Simulation summary

Calculations on Y2Ga2AlSb5 (R3m) with PET-MAD-S 1.6 (machine-learned potential) yield a ΔHf of -0.4 eV per atom.

Calculations on B1 lead monotelluride (ε_[111] = +2.4%, uniaxial) with r²SCAN (remark: without LO-TO splitting) yield a highest optical phonon frequency at Γ of 21 cm^-1. Experiment gives unstrained PbTe (rock salt, Fm-3m) a highest zone-centre phonon of 18 cm⁻¹ (5 K, optical spectroscopy).

With PBEsol, we obtain for BaCdSn (P6_3/mmc) a DOS within ~0.2 eV of EF of 0.173 states/eV per atom, an arithmetic mean of the Voigt and Reuss shear moduli of 23.37 GPa, a Hill Young's modulus EH of 57.05 GPa, a C11 of 89.76 GPa, a C12 of 24.09 GPa and a C13 of 24.21 GPa.

With SCAN+rVV10, we obtain for In2Ga2As3P (C2) an average volume per atom of 24 Å^3/atom.

With r²SCAN, we obtain for Ag3Cd (Pm-3m) (remark: without LO-TO splitting) a highest optical phonon frequency at Γ of 152 cm^-1.

Calculations on ordered W0.75Mo0.25N (Pm) with AM05 (remark: doubtful: it includes the strain energy of another functional's geometry) yield a ΔHf of -0.3 eV per atom.

Calculations on Sb4S5 (P2_1) with r²SCAN+D3(BJ) yield a calculated lowest direct band-gap energy E_dir of 1.771 eV.

Calculations on CaGa4 (I4/mmm) (in the unit cell of BaGa4) with vdW-DF yield a DOS within ~0.2 eV of EF of 0.391 states/eV per atom.

Calculations on ordered Cd0.75Zn0.25Te0.5S0.5 (Pmm2) with Stillinger-Weber (force field) yield an arithmetic mean of the Voigt and Reuss shear moduli of 26.90 GPa, a Hill Young's modulus EH of 69.36 GPa, a highest Γ-point phonon frequency of the simulation cell of 402.6 cm^-1, an energy of mixing ΔE_mix (reference states: Cd3ZnS4 and Cd3ZnTe4, both in space group Pmm2) of 35.87 meV per atom, a Poisson's ratio νH in the Hill approximation of 0.289 and a vL (polycrystal) of 4.096 km s⁻¹.

Calculations on Sc3OsRuAu (I4/mmm) with SCAN+rVV10 yield a DOS within ~0.4 eV of EF of 0.395 states/eV per atom and an energy of mixing ΔE_mix (reference states: Sc3Ru2Au and Sc3Os2Au, both in space group P4/mmm) of -4.033 meV per atom.

With BLYP, we obtain for RuPt2NiAl4 (Cmmm) (remark: doubtful: it includes the strain energy of another functional's geometry) a ΔHf of -0.8 eV per atom.

With v2-sregTM, we obtain for BeAg2SiTe4 (I-42m) a calculated band gap Eg of 0.3 eV.